Calculated properties

PET-OMat-S (machine-learned potential) predicts that TaCuNiPd in #11 (1/1 superlattice) has a θD from elastic constants of 319.9 K.
DFT-PBEsol predicts that ordered Al0.25In0.25Ga0.5As in #7 (2/2 superlattice) has an average volume per atom of 24.2 Å3/atom.
DFT-PBEsol gives ScTiAu2 in #25 (3/3 superlattice) an average DOS within approximately ±0.4 eV of the Fermi level of 0.909 states/eV per atom, a spin polarization near EF of 9.44 %, a Voigt–Reuss–Hill shear modulus of 37.43 GPa, a Hill Young's modulus EH of 102.4 GPa, a max. atomic spin moment ms of 0.785 μ_B and a Poisson's ratio νH in the Hill approximation of 0.368.
vdW-DF3-opt2 predicts that Ta2NiRh in #25 (1/1 superlattice) has a calculated VBM–CBM gap of 0.00 eV.
HSE06+D3(BJ) gives a free-standing 2D crystal of InSb2Se (two monolayers in the same orientation, antimony above indium) (remark: doubtful) a vacuum work function of 5.38 eV.
DFT (LDA) predicts that LiSeAsS in #6 (remark: doubtful: the gap is so narrow that the bands may be inverted) has a hole effective mass mh* harmonically averaged over directions of 0.095 mₑ.
DFT-PBEsol predicts that CoNiFeCu in #31 (2/2 superlattice) has an E_form of 0.08 eV per atom.
BEEF-vdW gives Cu3Ag3Sn2 in #25 (1/1 superlattice) an average DOS within approximately ±0.4 eV of the Fermi level of 0.267 states/eV per atom.
revTPSS predicts that ordered Zn0.5Cd0.5S0.5Se0.25Te0.25 in #5 (1/1 superlattice) has an average electron effective mass of 0.11 mₑ.
MACE-MPA-0 (machine-learned potential) predicts that GdLuO3 in #156 (1/1 superlattice) has an E_form of -3.66 eV per atom.
DFT-PBEsol predicts that ordered SnPbS0.5Se0.5Te in #166 (4/4 superlattice) has an E_form of -0.40 eV per atom.
PET-OMAD-S (machine-learned potential) gives Ba2CaMgPb2 in P21/c (2 + 2 superlattice) an E_form of -0.55 eV per atom.
DFT-PBEsol gives Mg2ScN in R-3m an average volume per atom of 17.3 Å3/atom.
DFT-PBEsol gives Ti2Al3Pt3 in #166 (1/1 superlattice) an average volume per atom of 14.9 Å3/atom.
HISS predicts that B4 magnesium sulfide has an average volume per atom of 22.5 Å3/atom. As measured, MgS (Fm-3m) has a volume of 17.61 Å³/atom (diffraction).
MS1 gives NbCo2 in #227 an average DOS within approximately ±0.4 eV of the Fermi level of 1.317 states/eV per atom.